Simulation summary

Compound, Space group, measured, Theory, Result
Au5CuNi3, "Fmm2, No. 42", -, EAM (force field), VRH shear modulus G 34.15 GPa; Young's modulus (Voigt–Reuss–Hill average) 94.88 GPa; maximum phonon frequency at Γ (simulation cell) 178.1 1/cm; ΔH_mix relative to Au5Cu4 (I4/mmm) and Au5Ni4 (I4/mmm) 0.605 meV per atom; isotropic Poisson ratio (VRH) 0.389; longitudinal sound velocity vl (polycrystalline) 3.486 km/s
LiSrBi, P4/nmm, -, HSE12, VRH shear modulus G 23.36 GPa; Young's modulus (Voigt–Reuss–Hill average) 56.41 GPa; c11 70.23 GPa; c12 12.06 GPa; c13 21.29 GPa; c33 43.03 GPa
molybdenum phosphide, "Pnma, No. 62", "MoP (hexagonal WC-type, P-6m2): Debye temperature 573 K (single crystal, calorimetric, specific heat)", MACE-MPA-0 (machine-learned potential), VRH shear modulus G 126.9 GPa; Young's modulus (Voigt–Reuss–Hill average) 321.7 GPa; isotropic Poisson ratio (VRH) 0.268; longitudinal sound velocity vl (polycrystalline) 7.397 km/s; transverse elastic wave velocity in the polycrystal 4.165 km/s; Debye temperature from elastic constants 566.9 K
zincblende beryllium selenide, "F-43m, No. 216", -, r2SCAN, VRH shear modulus G 56.35 GPa; Young's modulus (Voigt–Reuss–Hill average) 137.0 GPa; c11 134.5 GPa; c12 53.07 GPa; c44 70.05 GPa; isotropic Poisson ratio (VRH) 0.215
Co2PdNi5, "R3m, No. 160", -, EAM (force field), VRH shear modulus G 68.77 GPa; Young's modulus (Voigt–Reuss–Hill average) 182.2 GPa; c11 287.9 GPa; c12 126.7 GPa; c13 105.6 GPa; c33 309.9 GPa
BaSrZn2Sn2, "P-3m1, No. 164", -, PET-OMAD-S (machine-learned potential), VRH shear modulus G 27.73 GPa; Young's modulus (Voigt–Reuss–Hill average) 67.00 GPa; c11 97.37 GPa; c12 19.97 GPa; c13 24.13 GPa; c33 40.33 GPa
Li5CaZn5Sn, Cm, -, PET-MAD-S 1.6 (machine-learned potential), VRH shear modulus G 12.80 GPa; Young's modulus (Voigt–Reuss–Hill average) 34.05 GPa; maximum phonon frequency at Γ (simulation cell) 399.4 1/cm; isotropic Poisson ratio (VRH) 0.330; longitudinal sound velocity vl (polycrystalline) 3.512 km/s; transverse elastic wave velocity in the polycrystal 1.768 km/s
PdP2S6, C2, -, rVV10, VRH shear modulus G 14.67 GPa; Young's modulus (Voigt–Reuss–Hill average) 37.70 GPa; isotropic Poisson ratio (VRH) 0.285
Sn5GeSe6, "C2/m, No. 12", -, MACE-MPA-0 (machine-learned potential), VRH shear modulus G 20.16 GPa; Young's modulus (Voigt–Reuss–Hill average) 53.09 GPa; isotropic Poisson ratio (VRH) 0.317; longitudinal sound velocity vl (polycrystalline) 3.573 km/s; transverse elastic wave velocity in the polycrystal 1.850 km/s; Debye temperature from elastic constants 206.1 K
Fe4Te3SeS4, "Cm, No. 8", -, PET-OMat-S (machine-learned potential), VRH shear modulus G 63.93 GPa; Young's modulus (Voigt–Reuss–Hill average) 158.7 GPa; maximum phonon frequency at Γ (simulation cell) 384.4 1/cm; ΔH_mix relative to FeSeS (P2/m) and FeTeS (P2/m) 15.62 meV per atom; isotropic Poisson ratio (VRH) 0.241; longitudinal sound velocity vl (polycrystalline) 5.390 km/s
LaFeCoB2, "I-4m2, No. 119", -, MACE-MPA-0 (machine-learned potential), VRH shear modulus G 62.03 GPa; Young's modulus (Voigt–Reuss–Hill average) 157.7 GPa; c11 254.5 GPa; c12 39.36 GPa; c13 71.57 GPa; c33 166.3 GPa
Zr2MoSi2, "P4/mbm, No. 127", -, PET-MAD-S 1.6 (machine-learned potential), VRH shear modulus G 115.1 GPa; Young's modulus (Voigt–Reuss–Hill average) 277.5 GPa; c11 334.1 GPa; c12 94.44 GPa; c13 76.06 GPa; c33 266.1 GPa
Ba2ZrTaO6, "Fm-3m, No. 225", -, MACE-MPA-0 (machine-learned potential), VRH shear modulus G 75.04 GPa; Young's modulus (Voigt–Reuss–Hill average) 192.4 GPa; maximum phonon frequency at Γ (simulation cell) 637.5 1/cm; ΔH_mix relative to BaTaO3 (Pm-3m) and BaZrO3 (Pm-3m) -6.156 meV per atom; isotropic Poisson ratio (VRH) 0.282; longitudinal sound velocity vl (polycrystalline) 5.850 km/s
Ti5SbP2, "I4/mcm, No. 140", -, PET-MAD-S 1.6 (machine-learned potential), VRH shear modulus G 79.81 GPa; Young's modulus (Voigt–Reuss–Hill average) 195.9 GPa; c11 245.7 GPa; c12 64.62 GPa; c13 67.30 GPa; c33 193.5 GPa
Li4HfTi3Rh4Pb4, "P-43m, No. 215", -, PBEsol, VRH shear modulus G 51.26 GPa; Young's modulus (Voigt–Reuss–Hill average) 135.8 GPa; maximum phonon frequency at Γ (simulation cell) 406.8 1/cm; median optical transition energy E_med 2.465 eV; ΔH_mix relative to LiHfRhPb (F-43m) and LiTiRhPb (F-43m) 2.201 meV per atom; isotropic Poisson ratio (VRH) 0.325
CuAg4Au3Al, Cm, -, EAM (force field), VRH shear modulus G 36.29 GPa; Young's modulus (Voigt–Reuss–Hill average) 99.82 GPa; maximum phonon frequency at Γ (simulation cell) 241.3 1/cm; ΔH_mix relative to Ag4Au4Al (Cm) and Cu4Ag4Al (Cm) -16.99 meV per atom; isotropic Poisson ratio (VRH) 0.376; longitudinal sound velocity vl (polycrystalline) 3.803 km/s